{"compound": "Ni5Cu7", "space_group": "P3m1, trigonal", "system": "under biaxial strain of +2.4% in the (0001) plane", "method": "vdW-DF2", "magnetic moment [μB/atom]": 0.14}
{"compound": "U4ReOsAl6", "space_group": "P-3m1, trigonal", "method": "MS-B86bl", "magnetic moment [μB/atom]": 0.75}
{"compound": "Sr3MnN3", "space_group": "P63/m, hexagonal", "system": "under biaxial strain of +0.5% in the (0001) plane", "method": "r²SCAN", "magnetic moment [μB/atom]": 0.19}
{"compound": "Ca2ScRuO6", "space_group": "C2/m, monoclinic", "method": "vdW-DF-C09", "magnetic moment [μB/atom]": 0.26}
{"compound": "Pu", "space_group": "P21/m", "method": "GGA-PBEsol", "remark": "doubtful", "magnetic moment [μB/atom]": 0.14}
{"compound": "Ta2WVSe8", "space_group": "P3m1, trigonal", "method": "r²SCAN+rVV10", "remark": "doubtful", "magnetic moment [μB/atom]": 0.08}
{"compound": "CoAu4Mg3", "space_group": "I4/mmm", "method": "DFT-LDA", "magnetic moment [μB/atom]": 0.20}
{"compound": "Fe3CoPd2Ni6", "space_group": "P4mm", "system": "+1% biaxial strain in the (110) plane", "method": "r²SCAN", "magnetic moment [μB/atom]": 1.36}
{"compound": "Co2AlGe", "space_group": "Fm-3m, cubic", "method": "r²SCAN+SOC", "magnetic moment [μB/atom]": 0.33}
{"compound": "Zr2FeIn3", "space_group": "P63/mmc", "method": "DFT-LDA", "remark": "not the ground state", "magnetic moment [μB/atom]": 0.36}
{"compound": "HfCrAl6", "space_group": "P4/mmm, tetragonal", "system": "all spins aligned parallel", "method": "GGA-PBEsol", "magnetic moment [μB/atom]": 0.20}
{"compound": "Fe5CoZn2", "space_group": "Pbam, orthorhombic", "method": "BEEF-vdW", "magnetic moment [μB/atom]": 1.76}
{"compound": "VSn2PtS8", "space_group": "P-3m1, trigonal", "system": "magnetic moments reversed on every other (0001) plane", "method": "rev-vdW-DF2", "magnetic moment [μB/atom]": 0.00}
{"compound": "Fe2Ni9Ge", "space_group": "P4/mmm", "method": "PBEsol+SOC", "magnetic moment [μB/atom]": 0.84}
{"compound": "HfCoPdIn", "space_group": "P-43m", "method": "BEEF-vdW", "remark": "doubtful", "magnetic moment [μB/atom]": 0.22}
{"compound": "Nb2MnIr3", "space_group": "Cmmm, orthorhombic", "system": "all spins aligned parallel", "method": "HSE", "magnetic moment [μB/atom]": 0.33}
{"compound": "TaRuCoGa", "space_group": "F-43m, cubic", "system": "under biaxial strain of -1% in the (111) plane", "method": "GGA-PBEsol", "magnetic moment [μB/atom]": 0.24}
{"compound": "BaMn2F6", "space_group": "P-31m, trigonal", "system": "120° spin spiral", "method": "HSE", "magnetic moment [μB/atom]": 0.00}
{"compound": "Ca2V3O8", "space_group": "C2/m", "system": "+1.5% biaxial strain in the (001) plane, other dimensions held", "method": "DFT-LDA", "magnetic moment [μB/atom]": 0.23}
{"compound": "Cu2NiMoO6", "space_group": "R3, rhombohedral", "system": "using the Mn2NiMoO6 cell parameters", "method": "GGA-PBEsol", "magnetic moment [μB/atom]": 0.38}
{"compound": "Mn3Ni5", "space_group": "Cmmm, orthorhombic", "system": "+2% [010] uniaxial strain, lateral dimensions fixed", "method": "SOGGA", "magnetic moment [μB/atom]": 1.65}
{"compound": "CoPt2Ni5", "space_group": "I4/mmm, tetragonal", "system": "+1.5% [001] uniaxial strain, lateral dimensions fixed", "method": "r²SCAN", "magnetic moment [μB/atom]": 0.77}
{"compound": "MnCo3Fe2Ni2", "space_group": "P-4m2, tetragonal", "method": "GGA-PBEsol", "remark": "not the ground state; doubtful", "magnetic moment [μB/atom]": 1.37}
{"compound": "Mn3Si4", "space_group": "I4/mmm, tetragonal", "system": "magnetic moments reversed on every other (110) plane", "method": "r²SCAN", "magnetic moment [μB/atom]": 0.00}
{"compound": "Hf2CrMn3", "space_group": "R-3m, rhombohedral", "method": "r²SCAN", "remark": "doubtful", "magnetic moment [μB/atom]": 0.52}
{"compound": "CuC4N6", "space_group": "P42/mnm, tetragonal", "method": "HSE", "magnetic moment [μB/atom]": 0.09}
{"compound": "Fe2Co3PtNi2", "space_group": "Cmmm, orthorhombic", "method": "HISS", "magnetic moment [μB/atom]": 1.78}
{"compound": "LiMnPO5", "space_group": "P-1", "method": "r²SCAN", "magnetic moment [μB/atom]": 0.00}
{"compound": "ErZrCo2", "space_group": "Fm-3m, cubic", "system": "under biaxial strain of -3% in the (110) plane", "method": "GGA-PBEsol", "magnetic moment [μB/atom]": 0.89}
{"compound": "Mg2Sc3MnS8", "space_group": "R-3m, rhombohedral", "system": "at p = 3 GPa", "method": "LDA+SOC", "remark": "doubtful: the smearing may have much effect on the result", "magnetic moment [μB/atom]": 0.28}
{"compound": "MnCo3", "space_group": "P-6m2, hexagonal", "system": "using the WCo3 cell parameters", "experiment": "unstrained Co0.75Mn0.25 (alloy, Fm-3m): saturation moment per atom 0.5 μB (magnetisation)", "method": "r²SCAN", "magnetic moment [μB/atom]": 2.26}
{"compound": "ZnMnAsO", "space_group": "P4/nmm, tetragonal", "system": "↑↑↓↓ spin order", "method": "WC", "magnetic moment [μB/atom]": 0.00}